{"compound": "ordered Zn0.5Cd0.25Hg0.25S0.75Se0.25", "space_group": "Pm", "system": "-1.2% biaxial strain parallel to (001)", "method": "Stillinger-Weber (force field)", "remark": "without LO-TO splitting", "highest-frequency Γ mode without LO–TO splitting [cm-1]": 442}
{"compound": "Cu3NiTi4", "space_group": "P4mm", "method": "HSE06 hybrid DFT", "enthalpy of formation [eV atom⁻¹]": -0.2}
{"compound": "BiCl2SbTe2", "space_group": "Pm", "method": "vdW-DF3-opt2", "conduction-band effective mass [mₑ]": 0.17}
{"compound": "ZrNiP", "space_group": "P-6m2", "method": "DFT-LDA", "mean density of states in a window of roughly ±0.2 eV centred on E_F [states/eV per atom]": 0.596, "average Fermi velocity [10⁵ m/s]": 3.981}
{"compound": "GaHfInMgO6", "space_group": "R3", "method": "r2SCAN meta-GGA", "average volume per atom [Å3/atom]": 11}
{"compound": "Zn5Cu4", "space_group": "I4/mmm", "method": "MACE-MPA-0 (machine-learned potential)", "softest optical mode frequency at q = 0 (negative if unstable) [cm-1]": 96.83}
{"compound": "SiTiZr", "space_group": "I4/mmm", "method": "DFT (PBEsol)", "C33 [GPa]": 302.7, "C44 [GPa]": 90.29, "VRH Poisson's ratio": 0.288}
{"compound": "Al2B2InN5", "space_group": "Imm2", "system": "uniaxial strain ε = +3% along [001]", "method": "MACE-MPA-0+D3(BJ) (machine-learned potential)", "remark": "without LO-TO splitting", "highest-frequency Γ mode without LO–TO splitting [cm-1]": 900}
{"compound": "P4Pd2Sr", "space_group": "I4/mmm", "method": "PET-MAD-S 1.6 (machine-learned potential)", "softest optical mode frequency at q = 0 (negative if unstable) [cm-1]": 42.71}
{"compound": "arsenic dioxide", "space_group": "P2_1", "method": "r2SCAN+D3(BJ)", "average volume per atom [Å3/atom]": 15, "measured": "AsO2 (Pnma): volume = 13.63 Å³/atom (diffraction)"}
{"compound": "scandium tantalate", "space_group": "C2/m", "method": "r2SCAN+D3(BJ)", "remark": "doubtful: it includes the strain energy of another functional's geometry", "enthalpy of formation [eV atom⁻¹]": -3.5}
{"compound": "TiW4", "space_group": "R-3m", "system": "at the lattice parameters of TiTa4", "method": "TM", "mean density of states in a window of roughly ±0.2 eV centred on E_F [states/eV per atom]": 0.623}
{"compound": "InS", "space_group": "R3m", "method": "CHGNet 0.3.0+D3(BJ) (machine-learned potential)", "average volume per atom [Å3/atom]": 26, "measured": "InS (Pnnm): volume = 23.29 Å³/atom (diffraction)"}
{"compound": "B3C2GaRh4Y2", "space_group": "Amm2", "method": "r2SCAN meta-GGA", "crystal density [g/cm^3]": 7.402, "average nearest-neighbour interatomic distance [Å]": 1.936, "lattice parameter a [Å]": 5.493, "cell parameter along the b axis [Å]": 5.420, "c-axis lattice parameter [Å]": 10.79, "mean nearest-neighbour distance of B [Å]": 1.498}
{"compound": "AsHgLaO", "space_group": "P4/nmm", "method": "DFT (PBEsol)", "enthalpy of formation [eV atom⁻¹]": -1.7}
{"compound": "As2CaLaZn2", "space_group": "P-3m1", "method": "optB88-vdW", "remark": "doubtful: the average over energy may be far from the value at the Fermi level itself, and can even change the other way", "mean density of states in a window of roughly ±0.2 eV centred on E_F [states/eV per atom]": 0.558}